{"formula": "BeZnSe2", "sg": "R3m", "case": "+3% uniaxial strain along [0001]", "xc": "DFT-HSE06", "calculated band gap [eV]": 3.13}
{"formula": "monoclinic Al₅Ni", "sg": "C2/m, #12", "xc": "r²SCAN+rVV10", "calculated band gap [eV]": 0.00}
{"formula": "N", "sg": "P63/mmc", "case": "at 0.5 GPa", "xc": "DD-PBE0", "calculated band gap [eV]": 14.03, "experimental value": "N2 (Pa-3): optical gap 8.5 eV (film, 6 K, VUV absorption)"}
{"formula": "gahnite (Al₂ZnO₄)", "case": "-2.25% uniaxial strain along [110], other dimensions held", "xc": "DFT (LDA)", "calculated band gap [eV]": 4.29}
{"formula": "fergusonite NbLaO₄", "sg": "C2/c, #15", "case": "+2% biaxial strain in the (010) plane", "xc": "optB88-vdW", "calculated band gap [eV]": 3.72, "experimental value": "NbLaO4 (C2/c): optical gap 4.35 eV (from a fit that allows for excitons, at an unstated temperature, by diffuse reflectance, on a powder)"}
{"formula": "trigonal Pd₂LaMgGe₂", "sg": "P3̄m1, #164", "xc": "TM", "calculated band gap [eV]": 0.00}
{"formula": "rhombohedral CaSb₂TiO₆", "sg": "R3, #146", "xc": "DFT-HSE06", "calculated band gap [eV]": 3.98}
{"formula": "tetragonal VLi₂RbO₄", "sg": "I4̄2m, #121", "case": "on the lattice of KLi2VO4", "xc": "HSE12+SOC", "calculated band gap [eV]": 5.79}
{"formula": "tetragonal TaHfScO₆", "sg": "P4₂nm, #102", "case": "+4.5% uniaxial strain along [100]", "xc": "CAM-B3LYP", "calculated band gap [eV]": 8.18}
{"formula": "tetragonal TcNaRb₂O₄", "sg": "I4̄, #82", "xc": "DFT-HSE06", "calculated band gap [eV]": 1.98}
{"formula": "GaB3Sb4", "sg": "Pmm2", "xc": "DFT-HSE06", "calculated band gap [eV]": 0.45}
{"formula": "InGa3Te2Se2", "sg": "R3m", "case": "-1% biaxial strain in the (0001) plane", "xc": "DD-r²SCANH+SOC", "calculated band gap [eV]": 0.92}
{"formula": "monoclinic Pb₂AgYS₄", "sg": "P2/m, #10", "xc": "DFT-HSE06", "calculated band gap [eV]": 1.70}
{"formula": "rhombohedral ZrMgN₂", "sg": "R3̄m, #166", "case": "-2% biaxial strain in the (0001) plane", "xc": "DFT-PBEsol", "calculated band gap [eV]": 0.79}
{"formula": "monoclinic Cd₃Ca₂SrSe₆", "sg": "C2, #5", "xc": "MS-B86bl", "calculated band gap [eV]": 1.50}
{"formula": "rhombohedral Cd₃Sn₂STe₄", "sg": "R3m, #160", "xc": "GW (G₀W₀@r²SCAN)", "calculated band gap [eV]": 0.75}
{"formula": "orthorhombic PtPdMg₂Sr₂Si₄", "sg": "C222, #21", "case": "+2.25% biaxial strain in the (100) plane", "xc": "DFT-r2SCAN", "calculated band gap [eV]": 0.00}
{"formula": "trigonal CdPt₂B", "sg": "P3̄m1, #164", "xc": "DFT-PBEsol", "calculated band gap [eV]": 0.00}
{"formula": "trigonal Cd₂Au₂Ba₃As₄", "sg": "P3̄m1, #164", "case": "on the lattice of Ba3Au2Zn2As4", "xc": "DFT-HSE06", "calculated band gap [eV]": 0.00}
{"formula": "Na2WO4", "sg": "I-42m", "xc": "DFT-HSE06", "calculated band gap [eV]": 6.31}
{"formula": "monoclinic ZrHfS₂Se₂", "sg": "Cm, #8", "case": "+1% uniaxial strain along [010]", "xc": "rev-vdW-DF2", "calculated band gap [eV]": 0.50}
{"formula": "monoclinic VNbB₈", "sg": "C2/m, #12", "case": "at 12 GPa", "xc": "HISS", "calculated band gap [eV]": 0.00}
{"formula": "monoclinic GaNaAs", "sg": "C2/m, #12", "case": "+2.25% shear strain between [001] and [010]", "xc": "DFT-HSE06", "calculated band gap [eV]": 0.63}
{"formula": "pyrite-type SnO₂", "case": "+1.5% shear strain between [110] and [001]", "xc": "MS1", "calculated band gap [eV]": 1.49, "experimental value": "unstrained SnO2 (P42/mnm): band gap 3.6 eV (300 K, optical)"}
{"formula": "orthorhombic InLaO₃", "xc": "DFT-PBEsol", "calculated band gap [eV]": 2.88}
{"formula": "CsTiO6Cl", "sg": "P312", "case": "+1.2% biaxial strain in the (0001) plane", "xc": "DFT-HSE06", "calculated band gap [eV]": 2.74}
{"formula": "Ti3Mo2Pt", "sg": "P4/mmm", "case": "at 4 GPa", "xc": "PBEsol+SOC", "calculated band gap [eV]": 0.00}
{"formula": "rhombohedral Te₂P₂Se", "sg": "R3̄m, #166", "case": "on the lattice of Te2As2Se", "xc": "SCAN", "remark": "doubtful: the gap is so narrow that the bands may be crossed or inverted", "calculated band gap [eV]": 0.09}
{"formula": "orthorhombic Al₂NP", "sg": "Pmn2₁, #31", "case": "+3% biaxial strain in the (001) plane", "xc": "r²SCAN0", "calculated band gap [eV]": 1.92}
{"formula": "AgPbP", "sg": "R3m", "xc": "DFT (LDA)", "calculated band gap [eV]": 0.23}
{"formula": "monoclinic InHf₂N₂", "sg": "P2/m, #10", "xc": "HSE06+D3(BJ)", "calculated band gap [eV]": 0.00}
{"formula": "rhombohedral ScIn₃O₆", "sg": "R3̄, #148", "xc": "GW (G₀W₀@HSE06)", "calculated band gap [eV]": 3.88}